* Sr3InAlSi2 (Imm2): HSE06 theoretical E_gap 0.00 eV
* PtGdSi, thin (110)-oriented layer, around 7 angstroms thick, outermost platinum swapped out for gold: HSE06 theoretical E_gap 0.00 eV
* monoclinic AgCuLi10O8 (C2/m): r2SCAN (remark: doubtful: two programs disagree under PBEsol) theoretical E_gap 1.44 eV
* monoclinic Sn4Au4Cu3In(100) slab (C2/m), film 6.6 angstroms in thickness: r2SCAN theoretical E_gap 0.00 eV
* rhombohedral RuCaO3 (R-3c): PBEsol theoretical E_gap 0.00 eV [measured: RuCaO3 (Pnma): band gap 0 eV (a metal, no gap)]
* orthorhombic GaSc3O (Cmcm): HSEsol+SOC theoretical E_gap 0.00 eV
* orthorhombic Na4KI5(100) slab (Immm), film 9.2 angstroms in thickness: HSE12 theoretical E_gap 4.51 eV
* SnZrTeS3, 2D sheet: HSE06 theoretical E_gap 0.00 eV
* tetragonal PtNi7Si4 (I-42m): HSEsol theoretical E_gap 0.00 eV
* orthorhombic SnLi2K2Te4(110) slab (Fmm2), film 13.0 angstroms in thickness: r2SCAN theoretical E_gap 1.58 eV
* orthorhombic AlZn2Au2(100) slab (Cmc2_1), film 8.7 angstroms in thickness: r2SCAN theoretical E_gap 0.00 eV
* rhombohedral GaZn2CuY4(11-20) slab (R-3m), film 7.4 angstroms in thickness: PBEsol theoretical E_gap 0.00 eV